Mg5SSeTe3 in #160, -1.6% uniaxial strain along [0001] by r2SCAN meta-GGA -> static permittivity 7.3
MgLu2GeO6 in #146, +2.4% biaxial strain in the (0001) plane by r2SCAN meta-GGA -> static permittivity 15.3
Mg2CdZn2S5 in I-4m2, +3% biaxial strain in the (001) plane by r2SCAN meta-GGA -> static permittivity 8.0
Rb2N3I in #127 by r2SCAN meta-GGA -> static permittivity 5.9
SrPdH6 in #166, on the lattice of SrNiH6 by DFT (PBEsol) -> static permittivity 13.5
cubic Hf3N4 in #220 by r2SCAN meta-GGA -> static permittivity 40.9 [measured: Hf3N4 (amorphous): static permittivity 30 (film, grown by atomic layer deposition)]
Ba2AlTaO6 in #225, at 8 GPa by DFT (PBEsol) -> static permittivity 19.2
ScGaAl3As5 in #44 by r2SCAN meta-GGA -> static permittivity 11.6
Sc2O2S in #71 by r2SCAN meta-GGA -> static permittivity 14.7
LaScIn2O6 in #148 by r2SCAN meta-GGA -> static permittivity 15.3
CaIn2O4 in #227, on the lattice of CaY2O4 by r2SCAN meta-GGA -> static permittivity 11.7
K4SSe in #166 by r2SCAN meta-GGA -> static permittivity 5.7
CaZrO3 in #161 by DFT (PBEsol) -> static permittivity 22.9 [measured: CaZrO3 (Pnma): static permittivity 28 (ceramic, 293 K, at 5 GHz)]
ilmenite-type MgGeO3, -3% uniaxial strain along [0001] by DFT (PBEsol) -> static permittivity 10.6 [measured: unstrained MgGeO3 (Pbca): static permittivity 6.8 (polycrystal, microwave dielectric measurement)]
Ba2Al3InSe4Te4 in Pm by DFT (PBEsol) -> static permittivity 11.0
Ag2TaPO6 in #2 by DFT (PBEsol) -> static permittivity 13.4
Rb2OsO2F4 in #12, +2.25% shear strain between [010] and [100] by r2SCAN meta-GGA -> static permittivity 7.3
coesite (SiO2), +1% biaxial strain in the (010) plane by DFT (PBEsol) -> static permittivity 5.3 [measured: unstrained SiO2 (amorphous): static permittivity 3.9 (298 K)]
YHSSe in #11 by DFT (PBEsol) -> static permittivity 12.1
NaGeCl3 in R3c by DFT (PBEsol) -> static permittivity 7.6
B-Ta2O5 in C2/c, at 6 GPa by DFT (PBEsol) -> static permittivity 31.3 [measured: Ta2O5 (phase not stated) at ambient pressure: static permittivity 26]
MgZn2F6 in #162, at 8 GPa by r2SCAN meta-GGA -> static permittivity 6.5
Ga2Al2PSbAs2 in #42 by r2SCAN meta-GGA -> static permittivity 12.2
KAlS2 in I-42d by r2SCAN meta-GGA -> static permittivity 8.0